Calculated properties

Task: estimate the r2SCAN result for NaLiSiB3 (#186).
Answer: formation energy -0.16 eV per atom

Task: estimate the r2SCAN result for Nb5MoSb2 (P42/nnm).
Answer: formation energy -0.32 eV per atom

Task: estimate the r2SCAN result for Co2NiBeSi4 (#166).
Answer: formation energy -0.40 eV per atom

Q: What does vdW-DF3-opt2 give for Ge3As2Te6 (#166)?
A: The formation energy is -0.05 eV per atom.

Task: estimate the r2SCAN result for K2Pd6Si (Fm-3m).
Answer: formation energy -0.17 eV per atom

Q: What does r²SCANh give for zinc-blende BN?
A: The formation energy is -1.35 eV per atom.
Experimentally, it has a formation enthalpy of -266.9 kJ/mol (powder, 298.15 K, fluorine bomb calorimetry).

Q: What does r2SCAN give for PdPtSi (#119)?
A: The formation energy is -0.72 eV per atom.

Q: What does r2SCAN give for WMoB (#69)?
A: The formation energy is -0.31 eV per atom.

Q: What does r2SCAN give for Cu4Si5O12 (P-421c)?
A: The formation energy is -2.20 eV per atom.

Task: estimate the r²SCAN+rVV10 result for CaTe3 (P4/mmm).
Answer: formation energy -0.89 eV per atom

Q: What does r²SCAN+rVV10 give for Rb4Sr2ZrNbO7N (#7)?
A: The formation energy is -2.46 eV per atom.

Task: estimate the r2SCAN result for Mo2NiPt3 (Pmmn).
Answer: formation energy -0.28 eV per atom

Q: What does r²SCAN+U+rVV10 give for CsMoReO7 (#36)?
A: The formation energy is -1.99 eV per atom.

Task: estimate the HSE06 result for AgCuZnSiS4 (Pc).
Answer: formation energy -0.66 eV per atom

Task: estimate the r2SCAN result for Ti6Co7Al17 (#225).
Answer: formation energy -0.53 eV per atom

Task: estimate the r²SCAN+rVV10 result for K5SbH3I (P4mm).
Answer: formation energy -0.62 eV per atom